First-principles data

Q: What does BLYP give for a monoclinic MnFe6(100) slab [C2/m, no. 12] (film 4.4 angstroms in thickness)?
A: The work function φ is 3.61 eV.

When HfO2 (P21/c) is measured, the volume is 11.53 Å³/atom (diffraction).
Task: estimate the SevenNet-l3i5+D3(BJ) (machine-learned potential) result for polar orthorhombic HfO2 [Pca21, no. 29].
Answer: average volume per atom 11.1 A^3/atom